First-principles data

Task: estimate the vdW-DF2 result for a neutral Ni vacancy (next to 6 Al, 2 Cu and 4 Ni) in Ni3CuAl2 [Cmmm] (36-atom cell).
Answer: density of electronic states g(E) within roughly 0.4 eV on either side of the Fermi level 0.458 states/eV per atom

Task: estimate the HSE06 result for a neutral N vacancy defect (next to 4 Ga) in Ga4AlN2As3 [R3m, #160] (supercell of 30 atoms).
Answer: density of electronic states g(E) within roughly 0.4 eV on either side of the Fermi level 0.155 states/eV per atom

Task: estimate the MS0 result for a Bi substitutional on Se in Pd2SeS3 [P21, #4] (1 in every 4 substituted) (remark: doubtful: it includes the strain energy of another functional's geometry).
Answer: substitution energy 1.14 eV

Task: estimate the rVV10 result for a Rh substitutional on Co (site 1 of 3) in UCo3 [C2/m, #12] (1 in every 27 substituted).
Answer: density of electronic states g(E) within roughly 0.4 eV on either side of the Fermi level 1.658 states/eV per atom

Task: estimate the PET-OMAD-S (machine-learned potential) result for ScInN2 [Pmc21, #26].
Answer: formation energy -0.89 eV/atom

Task: estimate the HSEsol result for Y4Os2Ni2SiGe7 [Cm, #8] (remark: doubtful: it includes the strain energy of another functional's geometry).
Answer: formation energy referenced to the Amm2 phases of Y2OsNiGe4 and Y2OsNiSi4 -11.59 meV per atom

Q: What does r2SCAN give for Ge substituting for As in NaMgAsO4 [I-4] (1 in 5)?
A: The cell spin magnetic moment is 1 μ_B and the largest local magnetic moment (spin contribution) is 0.219 μ_B.

Task: estimate the r2SCAN result for a Cd substitutional on Cu in double perovskite Sr2IrCuO6 (1 in every 5 substituted) (remark: not the ground state).
Answer: density of electronic states g(E) within roughly 0.4 eV on either side of the Fermi level 0.189 states/eV per atom, spin polarisation near the Fermi level 10.65 %, cell spin magnetic moment 18.99 μ_B and largest local magnetic moment (spin contribution) 1.321 μ_B

Task: estimate the r2SCAN+SOC result for MgCdZn2Te4 [Amm2, #38].
Answer: theoretical widest band gap in the vicinity of the Fermi level 1.428 eV and theoretical electronic gap between occupied and empty levels 1.428 eV

Q: What does r2SCAN+D3(BJ) give for Hf2ZrTiSe8 [P2/m, #10]?
A: The formation energy is -1.49 eV/atom.

Q: What does r2SCAN+D4 give for Ca3SiO [Imma, #74]?
A: The theoretical widest band gap in the vicinity of the Fermi level is 0.285 eV and the theoretical electronic gap between occupied and empty levels is 0.285 eV.
When it is measured, the band gap is 0.87 eV (powder, diffuse reflectance).

Task: estimate the MACE-MPA-0 (machine-learned potential) result for a Cr4ZnC2P(11-20) slab [P-6m2, #187] (7.2-Å-thick slab).
Answer: surface energy γ 2.05 J m⁻²

Task: estimate the r2SCAN result for a Bi substitutional on Se (next to 1 Ta and 2 W) in Ta2NbWSe8 [Pmm2, #25] (1 in every 16 substituted).
Answer: density of electronic states g(E) within roughly 0.4 eV on either side of the Fermi level 0.540 states/eV per atom

Q: What does HSE06 give for a CaCu4P2(001) slab [P42/mnm, #136] (7.5-Å-thick slab) (remark: doubtful: this k-mesh is coarse for a metal)?
A: The work function Φ is 4.59 eV.

Q: What does v2-sregTM give for MgTiCu4 [F-43m, #216]?
A: The density of electronic states g(E) within roughly 0.4 eV on either side of the Fermi level is 0.665 states/eV per atom.

Q: What does mBEEF give for a CaTi2N3(010) slab [Immm, #71] (8.3-Å-thick slab)?
A: The work function Φ is 2.87 eV.

Q: What does r2SCAN give for the (11-20) face of calcium nitride chloride (Ca2NCl) [P63/mmc, #194] (9.0-Å-thick slab)?
A: The electron affinity χ is 1.53 eV.

Task: estimate the r2SCAN result for a neutral Ta antisite on the Nb site in TaNbCo3Al3 [P4mm, #99] (supercell of 32 atoms).
Answer: density of electronic states g(E) within roughly 0.4 eV on either side of the Fermi level 0.605 states/eV per atom, spin polarisation near the Fermi level -7.38 %, cell spin magnetic moment 13.85 μ_B and largest local magnetic moment (spin contribution) 1.426 μ_B

Task: estimate the PET-MAD-S 1.6 (machine-learned potential) result for a B19′ NiTi(100) slab (11.3-Å-thick slab).
Answer: surface energy γ 2.40 J m⁻²

Q: What does HSE06 give for a Sc2InAlN4(110) slab [P4mm, #99] (11.1-Å-thick slab)?
A: The average nearest-neighbour interatomic distance is 2.106 angstrom, the height difference between the highest and lowest nuclei in the film is 9.142 angstrom and the minimum nearest-neighbour distance is 1.992 angstrom.

Task: estimate the r2SCAN result for a N substitutional on C in MgTi2C [R3m, #160] (1 in every 7 substituted).
Answer: substitution energy -1.99 eV

Q: What does HSE06 give for RbCrSe2 [R-3m]?
A: The largest local magnetic moment (spin contribution) is 3.217 μ_B.

Task: estimate the HISS+SOC result for a Hg2SeTe(100) slab [P-4m2, #115] (6.7-Å-thick slab).
Answer: theoretical energy band gap 1.40 eV

Q: What does PBEsol give for Ba2SrCaSeS3 [Pm, #6]?
A: The formation energy is -2.12 eV/atom.

Task: estimate the r2SCAN result for a slab cut parallel to the (10-10) plane of Hf2AlB6 (thickness ≈ 9 Å, indexed as {11-20} in the underlying hexagonal cell, Ti substituted for the outermost Hf).
Answer: density of electronic states g(E) within roughly 0.2 eV on either side of the Fermi level 0.416 states/eV per atom

Task: estimate the PBEsol result for an AgCd2GaS4(100) slab [I-42m, #121] (5.7-Å-thick slab).
Answer: surface energy γ 0.67 J m⁻²

Task: estimate the r2SCAN result for a Bi2SbTe(11-20) slab [R-3m, #166] (11.5-Å-thick slab) (remark: doubtful).
Answer: work function Φ 4.29 eV

Task: estimate the HSE06 result for the (0001) surface of Ni3In [P63/mmc] (8.3 Å film) (remark: doubtful).
Answer: work function Φ 4.39 eV

Q: What does HSE06 give for In2Sn2BiSb [P-4m2] (remark: doubtful: it includes the strain energy of another functional's geometry)?
A: The formation energy referenced to the F-43m phases of InSnBi and InSnSb is -1.219 meV per atom.

Q: What does PBEsol give for the (001) surface of ZnMoO4 [P2/c] (4.9 Å film)?
A: The surface energy γ is 0.50 J m⁻².

Task: estimate the HSE06 result for a Mn substitutional on Mo in Ti2Mo2Rh [I4/mmm, #139] (1 in every 10 substituted).
Answer: substitution energy 2.12 eV

Task: estimate the PBEsol+D3(BJ) result for a neutral In vacancy (site 3 of 3) in In3Ga2AlP6 [Pm] (24-atom cell, from the pure elements) (remark: doubtful: it includes the strain energy of another functional's geometry).
Answer: ΔE_f 4.38 eV